{"formula": "Si6Ge5Sn", "sg": "P1, #1", "case": "O substitutional on Ge (next to 3 Ge and 1 Si), 1 in 10", "xc": "HSE06@PBE", "computed maximum bandgap in the neighbourhood of the Fermi energy [eV]": 0.657, "computed HOMO-LUMO gap [eV]": 0.657}
{"formula": "ordered Ge0.5Si0.5O2", "sg": "Cmmm, #65", "case": "(0 1 0) surface, 6.2 Å film", "xc": "GGA-PBE", "surface energy per unit area [J/m^2]": 0.69}
{"formula": "PbHCl", "sg": "P6_3/mmc, #194", "case": "(11-20) surface, 7.8 Å film", "xc": "r²SCAN", "ionization potential (IP) [eV]": 4.55}
{"formula": "ordered Hg0.5Zn0.5Se", "sg": "R3m, #160", "case": "neutral Hg-on-Zn antisite, 28-atom cell", "xc": "r²SCAN", "avg. 1NN radial relaxation around the defect (+ outward, − inward) [Å]": 0.180, "largest atomic shift in the host crystal [Å]": 0.181}
{"formula": "In2BiSbTe6", "case": "neutral In-site vacancy (site 2 of 2) in a sheet, 20-atom cell", "xc": "PBEsol+D3(BJ)", "remark": "doubtful: the moment doesn't fit the electron count, so bands are partly filled on this k-mesh", "M_tot per cell [Bohr magnetons]": 0.521, "max. atomic spin moment ms [Bohr magnetons]": 0.020}
{"formula": "SnHfGe2O8", "sg": "C222, #21", "xc": "GGA-PBE", "static εr": 14.4}
{"formula": "WP2 (tungsten diphosphide)", "sg": "C2/m, #12", "case": "(1 0 0) surface, 14.9 Å film", "xc": "GGA-PBE", "average distance from each atom to its closest neighbor [Å]": 2.416, "slab thickness between the outermost nuclei [Å]": 13.23, "min. internuclear distance [Å]": 2.215}
{"formula": "ordered Si0.5Sn0.5", "sg": "R-3m, #166", "case": "(10-11) surface, 10.7 Å film, hydrogen-capped", "xc": "GGA-PBE", "remark": "doubtful", "density of states within about 0.2 eV of the Fermi energy [states/eV per atom]": 0.046}
{"formula": "NbNO", "sg": "I4_1md, #109", "case": "(1 1 0) surface, 4.2 Å film", "xc": "HSE06@PBE", "computed direct band gap [eV]": 2.633, "experiment": "NbNO (P21/c): optical gap 2.1 eV (at an unstated temperature, on a film)"}
{"formula": "CuZrSiAs", "sg": "P4/nmm, #129", "xc": "GGA-PBE", "formation energy per atom [eV atom⁻¹]": -0.62}
{"formula": "CoRuV2Si2", "sg": "Pmn2_1, #31", "xc": "RPBE", "remark": "doubtful: it includes the strain energy of another functional's geometry", "formation energy per atom [eV atom⁻¹]": -0.49}
{"formula": "SnHfO4", "sg": "P-42_1m, #113", "case": "(1 0 0) surface, 9.7 Å film", "xc": "HSE06@PBE", "ionization potential (IP) [eV]": 9.12}